First-principles data

PBE predicts that W3MoFe8 (#156) ((10-10) in-plane biaxial strain of +2%, no out-of-plane cell relaxation) (remark: doubtful) has a magnetization M of 0.38 μ_B/atom.

HSE03 predicts that NaFeO2 (R-3m) (remark: doubtful: the run may have ended in a false, metastable or unconverged electronic or spin state) has a magnetization M of 0.25 μ_B/atom.

PBE+D3(BJ) predicts that VPtTe4 (#12) ([001] axis strained by -2.25%, remaining dimensions unchanged) has a magnetization M of 0.24 μ_B/atom.

As measured, unstrained Fe0.2Co0.8 (alloy) has a saturation moment per atom of 1.95 μB. PBEsol predicts that FeCo4 (#12) (+3% axial strain in the [100] direction) has a magnetization M of 1.80 μ_B/atom.

PBEsol predicts that NiCu (#187) has a magnetization M of 0.06 μ_B/atom.

r2SCAN predicts that AuMnSi (#216) has a magnetization M of 1.36 μ_B/atom.

In experiments on Co2Sn (P63/mmc) at ambient pressure, the saturation moment per atom is 0.2667 μB (polycrystal, 10 K, magnetometry). PBEsol predicts that Co2Sn (#194) (at 6 GPa) has a magnetization M of 0.36 μ_B/atom.

PBE predicts that TiCrCo4 (#216) (under biaxial strain of -2.25% in the (001) plane) has a magnetization M of 1.05 μ_B/atom.

HSE06 gives InMnO3 (#194) ((0001) in-plane biaxial strain of -2.4%, no out-of-plane cell relaxation) (remark: not the ground state) a magnetization M of 0.80 μ_B/atom.

PBEsol predicts that Cu2SiO4 (#141) (+1.5% axial strain in the [001] direction) has a magnetization M of 0.26 μ_B/atom.

r2SCAN gives Ba2MnO3F (#129) a magnetization M of 0.57 μ_B/atom.

PBE+U gives Ca4VMn2O10 (#139) a magnetization M of 0.41 μ_B/atom.